Crystal  Space group  System  Theory  Result  measured
Ag2Sc2Sr3O5Se2  I4/mmm  -  PBEsol  calculated E_g (direct) 1.295 eV  band gap = 2.4 eV (polycrystal, 295 K, diffuse reflectance)
CoCr2  Fd-3m  -1.5% equibiaxial strain in (111)  PBEsol  calculated bandgap energy 0.00 eV  -
defect chalcopyrite CdAl2Te4  I-4  -  r2SCAN  static relative permittivity 9.6  -
Co2YB2  Fddd  -  PBEsol  wavenumber of the lowest-lying optical phonon at the Brillouin zone centre (negative if imaginary) 118.0 1/cm; dimensionless electron–phonon coupling λ_el-ph 0.428; mean free path l_e of conduction electrons at 300 K 4.248 nm  -
MgCd7SSe7  P3m1  -1.5% biaxial strain in the (0001) plane  PBEsol  energy difference ΔE with respect to the unstrained lattice 3.256 meV per atom; mean in-plane normal stress in the tension-positive convention -1.273 GPa  -
Mg2Y  Fd-3m  -  SevenNet-l3i5 (machine-learned potential)  wavenumber of the lowest-lying optical phonon at the Brillouin zone centre (negative if imaginary) 83.36 1/cm  -
InMoHf2  P4/mmm  under 4 GPa  PBEsol  V/N 18.9 Å^3/atom  -
Ca4GeSe5  I4  -  HSE06  formation enthalpy -1.78 eV per atom  -